| crystal | symmetry | system | functional | volume [Å³ per atom] | observed |
|---|---|---|---|---|---|
| PdIr2CoSi4 | Pm, #6 | - | SevenNet-l3i5 (machine-learned potential) | 14.0 | - |
| AuAgPt6 | P4/mmm, #123 | 3 + 3 superlattice | MACE-MPA-0 (machine-learned potential) | 16.0 | - |
| α-AlAgO2 | - | - | r2SCAN | 11.0 | AlAgO2 (P63/mmc): volume 11.09 Å³/atom (diffraction) |
| IrRu2Hf3 | P4/mmm, #123 | - | HSE06 | 17.0 | - |
| Co3Nb2Si Laves phase | - | - | r2SCAN | 12.6 | - |
| Cu2Sc | Imma, #74 | - | PET-OMat-S (machine-learned potential) | 15.6 | - |
| CrVTi10 | P-62m, #189 | 2 + 2 superlattice | r2SCAN | 16.9 | - |
| In2AsP | P4/mmm, #123 | 1 + 1 superlattice | GFN1-xTB (tight binding) | 19.6 | - |
| USi2 | I41/amd, #141 | - | r2SCAN | 17.5 | volume 18.14 Å³/atom (diffraction) |
| KCsCAs2 | Cm, #8 | 3 + 3 superlattice | PET-OMAD-S (machine-learned potential) | 35.1 | - |
| NbNaKCl2Br4 | C2/m, #12 | 2 + 2 superlattice | r2SCAN | 29.5 | - |
| Pt4Fe2WMo | P4/mmm, #123 | 2 + 2 superlattice | PBEsol | 14.2 | - |
| CrMnWReTa4 | Pm, #6 | 2 + 2 superlattice | r2SCAN | 15.5 | - |
| Al2PtIr | R-3m, #166 | 2 + 2 superlattice | r2SCAN | 14.0 | - |
| CrO2 | R3m, #160 | - | r²SCAN+rVV10 | 9.5 | CrO2 (P42/mnm): volume 9.50 Å³/atom (diffraction) |
| W3Mo3Ge2 | R32, #155 | 1 + 1 superlattice | r2SCAN | 15.2 | - |
| CrB-type YGe | - | - | HSE06 | 22.6 | - |
| Cu2PtAg | P2/m, #10 | 3 + 3 superlattice | EAM (force field) | 13.8 | - |
| CoMoAs2 | P63/mmc | - | MACE-MPA-0 (machine-learned potential) | 15.1 | - |
| GaAlSe3 | Pmm2, #25 | 2 + 2 superlattice | HSE06 | 25.6 | - |
| Zr2Hf2C | P4/mmm, #123 | 1 + 1 superlattice | LDA | 18.3 | - |
| Pd4Si | Cmmm, #65 | - | SOGGA | 14.7 | - |
| YLu | P-3m1 | 4 + 4 superlattice | HSE06 | 32.1 | - |
| Ir2FeMo | P4/mmm, #123 | - | MACE-MPA-0 (machine-learned potential) | 13.9 | - |
| InSc3Se3S3 | R3, #146 | 2 + 2 superlattice | HSE06 | 22.9 | - |
| PtMnSe2S2 | P2/m, #10 | 4 + 4 superlattice | r²SCAN+rVV10 | 20.1 | - |
| VZn2Se2S2 | P-4, #81 | 2 + 2 superlattice | r2SCAN | 22.6 | - |
| IrRuGaTi | R-3m, #166 | 2 + 2 superlattice | r2SCAN | 14.1 | - |
| PtCu3 | Pm-3m | - | PBEsol | 12.3 | - |
| Cd2ScLaCs2S6 | C2/m, #12 | 1 + 1 superlattice | r2SCAN | 29.1 | - |
| RuSc2 | P4/mmm, #123 | - | PBEsol | 18.8 | - |
| Zn2SeS | P4/nmm, #129 | 4 + 4 superlattice | r2SCAN | 17.5 | - |